DFT results

MoS2Se2W (space group P-6m2, No. 187), vanadium substituting for W (next to 6 S), 1 in 6 by r²SCAN+rVV10 (remark: doubtful) => theoretical widest gap near the Fermi level 0.421 eV [measured: MoS2Se2W (alloy, P63/mmc): optical gap 1.74 eV (nanostructure, UV-Vis absorbance)]
CuInO8W2 (space group P2, No. 3), neutral interstitial W, 24-atom cell by r²SCAN+rVV10 (remark: doubtful: differences from other cells or methods may come from unequal k-meshes, smearings or other settings) => largest spin moment on one atom 0.863 μB
D019 Mg3Y (space group P63/mmc), Mn substituting for Mg, 1 in 18 by DFT-PBEsol => substitution energy 1.21 eV
MoTa2W (space group P4/mmm, No. 123), (110) facet, 9.1 Å film by DFT-r2SCAN => surface energy 2.93 J/m2
Heusler GaRu2V, neutral vanadium on the Ga site, 32-atom cell, from the pure elements by DFT-HSE06 (remark: doubtful: it includes the strain energy of another functional's geometry) => formation energy 1.66 eV
SnGeSi4N8 (space group Pm) by GFN1-xTB (tight binding) => volume 11.9 Å³/atom
Sc2N (space group P63mc), (11-20) surface, 8.0 Å film by HISS => theoretical band gap 0.00 eV
In2Si2O7 (space group C2/m) by DFT-HSE06 => theoretical widest gap near the Fermi level 4.741 eV, theoretical gap between filled and empty levels 4.741 eV
HfS2Se4Sn2 (space group C2/m, No. 12), 2D sheet, 2 layers by r²SCAN+D3(BJ) => ionization potential 6.17 eV
MgLaSi2 (space group I41/amd), neutral Mg-on-Si antisite (3-fold site), 32-atom cell, from the pure elements by DFT-PBEsol => formation energy 1.08 eV
2H-CdI2, 2D sheet, 2 layers by DFT-r2SCAN => electron affinity 3.77 eV
AuCl4K5 (space group C2/m, No. 12), (110) facet, 12.6 Å film by DFT-HSE06 => mean distance to the nearest neighbour 3.044 Å, distance between the film's outermost nuclei 11.77 Å, shortest distance between two atoms 2.882 Å
NiCu2Zn3 (space group P-3m1) by DFT (LDA) => density of states within about 0.4 eV of the Fermi level 0.348 states/eV per atom
K3Ta2PbO9 (space group P-3m1), neutral Pb-on-Ta antisite, 30-atom cell by DFT-PBEsol => density of states within about 0.4 eV of the Fermi level 0.592 states/eV per atom
ClCrS (space group P3m1, No. 156), 2D sheet, 3 layers by r²SCAN+rVV10 => cleavage energy 0.33 J/m2
NbSb4V (space group Cm, No. 8), Ta substituting for Nb, 1 in 6 by rev-vdW-DF2 (remark: doubtful: it includes the strain energy of another functional's geometry) => substitution energy 0.42 eV
Rh2SiTi (space group I4/mmm, No. 139), (100) facet, 7.8 Å film by DFT-r2SCAN => surface energy 2.30 J/m2
InLuN5Sc2Y (space group C2, No. 5) by MACE-MPA-0 (machine-learned potential) => bulk modulus 181 GPa
CaCu2Ga4Y (space group Amm2, No. 38) by DFT-PBEsol => elastic Debye temperature 364.1 K
Ir8W (space group I4/mmm, No. 139), Ag substituting for Ir (next to 11 Ir and 1 W), 1 in 24 by DFT-HSE06 => density of states within about 0.4 eV of the Fermi level 0.553 states/eV per atom
Ag2As2CaSr (space group P-3m1, No. 164) by PET-OMAD-S (machine-learned potential) => volume 22.8 Å³/atom
RbPdCuF5 (space group Imma), neutral Pd vacancy, 32-atom cell, from the pure elements by vdW-DF2 (remark: doubtful: it includes the strain energy of another functional's geometry) => formation energy 2.28 eV
CoNi3Pt3, thin (010)-oriented layer, about 7 Å thick (on the ordered crystal's own axes), with Au for the outermost Pt by DFT-r2SCAN => density of states within about 0.2 eV of the Fermi level 0.939 states/eV per atom, spin polarisation near the Fermi level -63.86 %, largest spin moment on one atom 2.138 μB
I2S2Zr, Te substituting for S (site 2 of 2) in a sheet, 1 in 12 by mTASK => theoretical widest gap near the Fermi level 2.054 eV, theoretical gap between filled and empty levels 2.054 eV
In6Sc5Ti (space group Immm, No. 71) by DFT-r2SCAN (remark: doubtful) => magnetic moment 0.32 μB/atom
Cl2CuFK (space group I4/mcm, No. 140) by DFT-PBEsol => density of states within about 0.4 eV of the Fermi level 0.251 states/eV per atom
Cl8Na3Pb2 (space group P-1, No. 2) by DFT-PBEsol => density of states within about 0.4 eV of the Fermi level 0.307 states/eV per atom
CuRu4Zr5 (space group P4/mmm, No. 123), (101) facet, 12.6 Å film by BEEF-vdW (remark: doubtful: it includes the strain energy of another functional's geometry) => surface energy 2.46 J/m2
HfTiPd4Al2 (space group P-6m2), Ge substituting for Al, 1 in 8 by OFR2 (remark: doubtful: it includes the strain energy of another functional's geometry) => substitution energy 0.43 eV
N2Ra (space group C2/c, No. 15) by DFT-PBEsol => density of states within about 0.2 eV of the Fermi level 0.563 states/eV per atom
CdS2Se2Zn3 (space group Cm, No. 8), (010) facet, 7.9 Å film by SOGGA => theoretical smallest direct gap 1.898 eV
AgPt9Ta2 (space group P4/mmm, No. 123), neutral Pt vacancy defect (site 1 of 4), 24-atom cell, from the pure elements by DFT-HSE06 (remark: doubtful: it includes the strain energy of another functional's geometry) => formation energy 1.60 eV